| formula | symmetry | case | experiment | theory | result |
|---|---|---|---|---|---|
| Ca₂Pb₃Sn₃ | #115 | +1.5% biaxial strain in the (001) plane | - | DFT-PBEsol | cell volume per atom 28 Å³/atom |
| ordered Ge₀.₁₂₅Si₀.₈₇₅ | #121 | - | - | HSE06@PBE | calculated band gap 1.1 eV |
| cubic PbHfO₃ | - | started as Pmmm | PbHfO3 (perovskite, Pbam): band gap 3.4 eV (optical measurement) | HSE06@PBE | calculated band gap 3.5 eV |
| TiTa₂W₂C₅ | #44 | - | - | DFT-r2SCAN | formation energy per atom -0.4 eV/atom |
| Ag₄VF₇ | #8 | - | - | PBE+U | net magnetic moment μ 0.2 μB per atom |
| Ba₂ZrSnO₆ | #123 | - | - | DFT-PBE | CBM effective mass 0.30 mₑ |
| GeSi2 | I-4m2 | +2% uniaxial strain along [001] | - | Tersoff (force field) | cell volume per atom 21 Å³/atom |
| CaRu2SnO6 | R32 | - | - | MACE-MPA-0 (machine-learned potential) | formation energy per atom -1.5 eV/atom |